{"compound": "rock-salt lead sulphide", "system": "under biaxial strain of +2.25% in the (001) plane, other dimensions fixed", "method": "DFT (PBE)", "lowest zone-center optical phonon frequency (negative if imaginary) [cm-1]": -57.68}
{"compound": "Al4Sb3Bi", "space_group": "Cm", "method": "DFT (PBEsol)", "crystal density [g/cm^3]": 4.730, "mean NN distance [Å]": 2.678, "unit-cell parameter a [Å]": 14.42, "cell length b [Å]": 8.757, "c-axis length [Å]": 10.46, "interaxial angle β in the conventional cell [degrees]": 133.5}
{"compound": "MgAlCH", "space_group": "P4/mmm", "system": "uniaxial strain ∥ [110]: +1.5%, transverse dimensions constant", "method": "PBE+D3", "density of states N(E) averaged over approximately EF ± 0.2 eV [states/eV per atom]": 0.105, "energy difference ΔE with respect to the unstrained lattice [meV/atom]": 1.230, "σ_uniaxial (tensile > 0) [GPa]": 3.044}
{"compound": "HfNiSi2", "space_group": "Pmn21", "system": "-0.75% uniaxial strain along [100]", "method": "DFT (PBE)", "unit-cell parameter a [Å]": 3.837, "cell length b [Å]": 5.718, "c-axis length [Å]": 5.178, "crystal density [g/cm^3]": 8.576, "mean NN distance [Å]": 2.457, "shortest center-to-vertex distance in the Ni coordination polyhedron [Å]": 2.367}
{"compound": "Fe3Ni3AlSb", "space_group": "Amm2", "system": "(001)-plane biaxial strain: -1.5%", "method": "AM05", "density of states N(E) averaged over approximately EF ± 0.2 eV [states/eV per atom]": 0.796, "spin polarization near the Fermi level [%]": -27.04, "largest atomic spin magnetic moment [μ_B]": 1.955}
{"compound": "Ta3Nb2C5", "space_group": "C2/m", "system": "-1.2% biaxial strain in the (010) plane", "method": "AM05", "density of states N(E) averaged over approximately EF ± 0.2 eV [states/eV per atom]": 0.319}
{"compound": "PtNiAl2", "space_group": "P21", "system": "(010)-plane biaxial strain: -0.8%", "method": "DFT (PBEsol)", "energy difference ΔE with respect to the unstrained lattice [meV/atom]": 1.783, "average of the two in-plane principal stresses (tension taken as positive) [GPa]": -2.646}
{"compound": "cubic caesium lead bromide", "method": "GW (G₀W₀@PBE)", "theoretical Eg [eV]": 2.19}
{"compound": "BiSbSeTe2", "space_group": "R3m", "system": "pressurized to 6 GPa", "method": "PET-MAD-S 1.6+D3(BJ) (machine-learned potential)", "remark": "without LO-TO splitting", "highest optical phonon frequency at Γ [cm-1]": 187}
{"compound": "2H-SiGe", "method": "GFN1-xTB (tight binding)", "lowest zone-center optical phonon frequency (negative if imaginary) [cm-1]": 62.38}
{"compound": "Al4PAs2Sb", "space_group": "Amm2", "method": "PBE0", "theoretical smallest direct gap [eV]": 2.173}
{"compound": "Co10NiAg", "space_group": "P3m1", "method": "DFT (PBE)", "density of states N(E) averaged over approximately EF ± 0.4 eV [states/eV per atom]": 0.951, "spin polarization near the Fermi level [%]": -63.96, "largest atomic spin magnetic moment [μ_B]": 1.729}
{"compound": "Hg3Te2S", "space_group": "I4/mmm", "system": "pressurized to 3 GPa", "method": "DFT-LDA", "density of states N(E) averaged over approximately EF ± 0.2 eV [states/eV per atom]": 0.486}
{"compound": "Ag2ZnSnS4 (AZTS)", "space_group": "I-42m", "system": "(100)-plane biaxial strain: +0.8%", "method": "HSE06@PBE", "theoretical smallest direct gap [eV]": 1.204}
{"compound": "α-moly disilicide", "space_group": "I4/mmm", "method": "rSCAN", "density of states N(E) averaged over approximately EF ± 0.2 eV [states/eV per atom]": 0.072}
{"compound": "SnSSe", "space_group": "C2/m", "method": "PBE+D3(BJ)", "theoretical Eg [eV]": 0.71, "observed": "SnSSe (alloy, P-3m1): band gap 1.59 eV (nanostructure, diffuse reflectance)"}
{"compound": "YInNb2S4Se4", "system": "atomically thin sheet", "method": "r2SCAN meta-GGA", "remark": "doubtful", "VBM depth below vacuum [eV]": 5.64}
{"compound": "Pd4SiGe3", "space_group": "Pm", "system": "at the lattice parameters of Ni4SiGe3", "method": "DFT (PBE)", "mean NN distance [Å]": 2.392, "mean distance between the palladium site and the 10 closest atoms [Å]": 2.567}
{"compound": "c-trizirconium tetranitride", "method": "GLLB-SC", "theoretical Eg [eV]": 2.04, "observed": "band gap 1.6 eV (cubic (c-Zr3N4))"}
{"compound": "Mg3Cd4HgSe8", "space_group": "Pm", "system": "-1% biaxial strain in the (010) plane", "method": "B3LYP", "theoretical Eg [eV]": 2.27}
{"compound": "ZrSn3S8", "system": "atomically thin sheet, under an in-plane biaxial strain of +1.2%", "method": "rSCAN", "E_vac − E_CBM [eV]": 5.97}
{"compound": "W2Mo2Se7Te", "space_group": "Pm", "method": "rev-vdW-DF2", "theoretical smallest direct gap [eV]": 1.198}
{"compound": "Mn3Fe5", "space_group": "Cmm2", "system": "+4.5% shear deformation between [100] and [001]", "method": "DFT (PBEsol)", "density of states N(E) averaged over approximately EF ± 0.2 eV [states/eV per atom]": 1.204, "spin polarization near the Fermi level [%]": 45.02, "largest atomic spin magnetic moment [μ_B]": 2.291, "energy difference ΔE with respect to the unstrained lattice [meV/atom]": 10.11, "τ_shear [GPa]": 6.696}
{"compound": "Li2CdNb2O7", "space_group": "I4/mmm", "method": "WC", "average electron effective mass [m_0]": 0.42}
{"compound": "Cu4NH", "space_group": "P-43m", "system": "(001)-plane biaxial strain: +1.2%", "method": "PET-OMat-S (machine-learned potential)", "mean atomic volume [Å^3/atom]": 10.9}
{"compound": "dolomite-type BaB2SnO6", "method": "DFT (PBEsol)", "theoretical smallest direct gap [eV]": 3.963}
{"compound": "Y3In2AlN6", "space_group": "P4mm", "method": "DFT (PBE)", "unit-cell parameter a [Å]": 3.404, "c-axis length [Å]": 13.88, "crystal density [g/cm^3]": 6.271, "mean NN distance [Å]": 2.229}
{"compound": "α-niobium hemicarbide", "space_group": "Pnma", "system": "+1.6% uniaxial strain parallel to [010]", "method": "MACE-MPA-0 (machine-learned potential)", "mean atomic volume [Å^3/atom]": 14.1}
{"compound": "In2Ga2Bi3F3", "space_group": "R3", "method": "DFT-LDA", "theoretical Eg [eV]": 0.00}
{"compound": "AuCu3Sn4", "space_group": "P-6m2", "system": "+3.6% shear deformation between [1-100] and [0001]", "method": "DFT (PBEsol)", "mean NN distance [Å]": 2.588, "shortest center-to-vertex distance in the Au coordination polyhedron [Å]": 2.648, "largest Au–ligand distance in the first coordination shell [Å]": 2.858}
{"compound": "rock-salt silver monobromide", "space_group": "Fm-3m", "method": "HSE03", "theoretical smallest direct gap [eV]": 3.755, "observed": "AgBr (phase not stated): smallest direct gap 4.44 eV (4.2 K, exciton peak plus binding energy, optical absorption)"}
{"compound": "GeGaSbS4", "space_group": "I-4m2", "method": "DFT (PBE)", "mean atomic volume [Å^3/atom]": 21.7}